According to r2SCAN, thortveitite-type Mg2As2O7 (#12) has a V/N of 11.8 A^3/atom. Experiment gives Mg2As2O7 (C2/m) a volume of 11.77 Å³/atom (diffraction).
At the r2SCAN level, Eu2HF4 (#166) shows a largest local moment of 6.80 μB, a volume magnetization μ_0M of 1.63 T and an energy of the lowest non-ferromagnetic order relative to the ferromagnetic state of 1 meV per magnetic atom.
According to r²SCAN+rVV10, K2Mg(CO3)2 (#166) has a calculated density of 2.86 g cm⁻³, a ΔE vs. competing phases of -16 meV/atom and a cohesive energy of 5.40 eV per atom. Measurements on it find a density of 2.671 g/cm³ (single crystal).
According to r²SCAN+rVV10, KNbCl6 (#146) has a V/N of 28.8 A^3/atom.
At the r2SCAN level, FeBe2Si2 (C2/m) shows a V/N of 10.8 A^3/atom.
At the HSE06 level, Tl2Cu2HfTe4 (#21) shows a calculated smallest direct band-gap energy E_g,dir of 1.67 eV.
At the r2SCAN level, Sc3Fe4AlGe (I212121) shows a calculated density of 5.46 g cm⁻³ and a total DOS at the Fermi energy of 0.636 per eV per atom.
At the r²SCAN+U+rVV10 level, MnSnCl4 (#43) shows a formation energy of -1.33 eV per atom.
According to r²SCAN+rVV10, Li2SiS3 (Cmc21) has a bulk elastic modulus of 41 GPa.
According to r2SCAN, Li4GeO4 (#63) has a calculated density of 3.19 g cm⁻³, a ΔE vs. competing phases of -32 meV/atom and a cohesive energy of 4.54 eV per atom.
At the r2SCAN level, Li3Mn2O4 (#112) shows a calculated density of 3.45 g cm⁻³, a ΔE vs. competing phases of 159 meV/atom and a cohesive energy of 4.42 eV per atom.
At the r2SCAN level, La2Ir5PbB2 (#127) shows a V/N of 16.5 A^3/atom.
At the PBE level, Lu2ScIr2Ga3 (P-6m2) shows a calculated density of 10.70 g cm⁻³, a cohesive energy of 5.12 eV per atom and a total DOS at the Fermi energy of 0.31 per eV per atom.
According to r²SCAN+U, MnFeO2 (#12) (gap: own, wavelength: 589, thickness: 500) has a calculated optical absorption edge minus bandgap of 1.46 eV, a calculated E_P at the smallest direct gap of 0.00 eV, a 589 nm refractive index of 2.31 and a Δn at 589 nm of 0.036.
At the r2SCAN level, SrEu3O4 (Pm-3m) shows a magnetic moment of 2.62 Bohr magnetons per atom.
According to r²SCAN+rVV10, LiMg2InTe4 (Pmn21) has a V/N of 33.1 A^3/atom.